{"formula": "orthorhombic Ag₂S", "sg": "Cmcm, No. 63", "case": "initial space group Cmcm", "xc": "DFT-HSE06", "remark": "doubtful: the k-points may have missed a band edge, or a crossing of bands", "calculated band gap Eg [eV]": 2.28, "measured": "Ag2S (α, P21/c): band gap 0.9 eV (bulk, approximate value)"}
{"formula": "rhombohedral Ga₃Al₂As₃Bi₂", "sg": "R3m, No. 160", "case": "lattice parameters set to Ga₃Al₂Sb₃Bi₂ values", "xc": "DFT-PBEsol", "calculated band gap Eg [eV]": 0.00}
{"formula": "NbBiI", "sg": "P3m1", "xc": "DFT-PBEsol", "calculated band gap Eg [eV]": 0.00}
{"formula": "orthorhombic InGaAlP₃", "sg": "Imm2, No. 44", "case": "(001) biaxial strain, ε = +1%", "xc": "PBE0@PBE", "calculated band gap Eg [eV]": 2.71}
{"formula": "Ti2MoVSi4", "sg": "Pmm2", "case": "+3% biaxial strain in the (010) plane", "xc": "DFT-r2SCAN", "calculated band gap Eg [eV]": 0.00}
{"formula": "monoclinic Cu₂CdSnO₄", "sg": "C2/m, No. 12", "xc": "DFT-PBEsol", "calculated band gap Eg [eV]": 0.15}
{"formula": "rhombohedral Pb₇Ge₃Sn₄", "sg": "R3m, No. 160", "case": "at 1.5 GPa", "xc": "DFT (LDA)", "calculated band gap Eg [eV]": 0.00}
{"formula": "Zr2MoRh3", "sg": "R-3m", "case": "+1.5% biaxial strain in the (0001) plane", "xc": "DFT-PBE", "calculated band gap Eg [eV]": 0.00}
{"formula": "tetragonal WSe₃", "sg": "P4/ncc, No. 130", "xc": "DFT-r2SCAN", "calculated band gap Eg [eV]": 0.65}
{"formula": "orthorhombic Ba₂GaPO₆", "sg": "Pmm2, No. 25", "xc": "DFT-HSE06", "calculated band gap Eg [eV]": 2.00}
{"formula": "PtSe₂", "case": "sheet, uniaxially strained in-plane by +0.5%, normal to a shortest lattice vector", "xc": "HSEsol", "calculated band gap Eg [eV]": 1.89}
{"formula": "tetragonal In₂ClBr", "sg": "P4/mmm, No. 123", "xc": "DFT-r2SCAN", "calculated band gap Eg [eV]": 1.45}
{"formula": "AlBN2", "sg": "P3m1", "case": "+1.5% biaxial strain in the (0001) plane", "xc": "HSE06@PBE", "calculated band gap Eg [eV]": 5.05}
{"formula": "polar orthorhombic HfO₂", "sg": "Pca2₁, No. 29", "xc": "DFT-HSE06", "calculated band gap Eg [eV]": 6.06, "measured": "HfO2 (phase not stated): band gap 5.8 eV (approximate)"}
{"formula": "cubic perovskite CaSnO₃", "sg": "Pm-3m, No. 221", "xc": "GW (G0W0@LDA)", "calculated band gap Eg [eV]": 3.57, "measured": "CaSnO3 (Pnma): optical gap 4.44 eV (at an unstated temperature)"}
{"formula": "monoclinic InAl₃O₆", "sg": "Cm, No. 8", "xc": "DFT-r2SCAN", "calculated band gap Eg [eV]": 2.09}
{"formula": "SnPtS₄", "case": "sheet", "xc": "PW91", "calculated band gap Eg [eV]": 1.24}
{"formula": "trigonal Sr₃Nb₂TiO₉", "sg": "P-3m1, No. 164", "case": "uniaxial [0001] strain of +0.75%", "xc": "DFT-PBEsol", "calculated band gap Eg [eV]": 0.00}
{"formula": "rhombohedral MoS₂", "sg": "R3m, No. 160", "case": "lattice parameters set to MoSe₂ values", "xc": "HSE06@PBE", "calculated band gap Eg [eV]": 1.04}
{"formula": "Fe3CoNi3", "sg": "Imm2", "xc": "DFT-r2SCAN", "calculated band gap Eg [eV]": 0.00}
{"formula": "rhombohedral RbGeI₃", "xc": "HSE06@PBE", "calculated band gap Eg [eV]": 1.24}
{"formula": "cubic Ag2O", "sg": "Pn-3m", "case": "-0.8% biaxial strain in the (001) plane", "xc": "B3LYP", "calculated band gap Eg [eV]": 1.56, "measured": "unstrained Ag2O (Pn-3m): band gap 1.46 eV"}
{"formula": "orthorhombic TiO₂", "sg": "Pnma, No. 62", "xc": "revTPSS", "calculated band gap Eg [eV]": 3.19, "measured": "TiO2 (phase not stated): band gap 3.1 eV (298 K)"}
{"formula": "trigonal Sn₅Si₇", "sg": "P3m1, No. 156", "case": "(10-10) biaxial strain, ε = -0.8%", "xc": "DFT-HSE06", "calculated band gap Eg [eV]": 0.25}